Computed values

We ran r²SCAN+D4 on alpha-MnO4S (remark: in its own antiferromagnetic order) and found that its net magnetic moment μ is 0.00 μB per atom.

We ran revPBE+D3 on γ-Ge3N4 [Fd-3m] and found that its effective isotropic shear modulus μ is 166 GPa, its effective isotropic Young modulus Y is 401 GPa, its Poisson's ratio (polycrystalline average) is 0.206, its second-order elastic constant C11 is 370 GPa, its second-order elastic constant C12 is 156 GPa and its second-order elastic constant C13 is 156 GPa. As measured, Ge3N4 (Fd-3m) has a shear modulus of 141 GPa (γ, spinel, nanoindentation).

When D022 Al3Nb is calculated with rVV10, the average volume per atom is 16.1 Å^3/atom.

We ran DD-RSH-CAM with spin-orbit coupling on orthorhombic Sb2Se3 (cell and ions relaxed in r2SCAN+rVV10) and found that its calculated bandgap energy is 1.26 eV. As measured, it has a band gap of 1.2 eV (orthorhombic).

When Br5Pb2Rb [I4/mcm, No. 140] is calculated with r²SCAN, the energy of cohesion is 2.96 eV/atom.

We ran PBE0 on orthorhombic Te2W and found that its spin magnetic moment μS on the tungsten atom is 0.00 μ_B.

We ran PBE+D3 on Bi2Ga4O9 [Pbam] and found that its lattice parameter a is 7.959 Å, its b is 8.387 Å and its lattice parameter c is 5.959 Å. Experiment gives it a = 7.934, b = 8.301, c = 5.903 Å (four-circle X-ray diffraction, on the paper's own axes).

When Heusler Co2FeGa is calculated with vdW-DF-cx, the spin magnetic moment μS on the cobalt atom is 1.20 μ_B and the spin magnetic moment μS on the iron atom is 2.76 μ_B.

We ran revPBE on Au2HfAl [Fm-3m] and found that its average volume per atom is 18.4 Å^3/atom.

When BiClTe [P6_3mc, No. 186] is calculated with optB86b-vdW, the enthalpy of formation is -0.67 eV/atom. In the lab, it shows a formation enthalpy of -165.2 kJ/mol, or -0.5709 eV/atom (298 K, from decomposition vapour pressure data).

We ran r²SCAN0 on CdCeCsSe3 [Cmcm, No. 63] and found that its lattice parameter a is 4.421 Å, its b is 16.005 Å and its lattice parameter c is 11.530 Å. Measurements on it find a = 4.388, b = 15.758, c = 11.424 Å (153 K, diffraction, on the paper's own axes).

We ran rVV10 on calcite-type FeBO3 [R-3c] and found that its lattice parameter a is 4.671 Å and its lattice parameter c is 14.607 Å. As measured, FeBO3 (R-3c) has a = 4.626, c = 14.493 Å (rhombohedral calcite structure, single crystal).

We ran B3LYP on cubic O7P2Si [Pa-3, No. 205] and found that its calculated smallest direct gap is 8.08 eV.

We ran r²SCAN+rVV10 on orthorhombic Br3CsPb (remark: of the electrons alone, at long wavelengths) and found that its n is 2.03 and its Δn is 0.0582.

We ran rev-vdW-DF2 on zero-dimensional perovskite Cs4PbBr6 [R-3c] and found that its lattice parameter a is 13.638 Å and its lattice parameter c is 17.257 Å. As measured, it has a = 13.722, c = 17.299 Å (293 K, diffraction).

When CeNi2Al3 [P6/mmm] is calculated with BEEF-vdW, the average volume per atom is 16.5 Å^3/atom.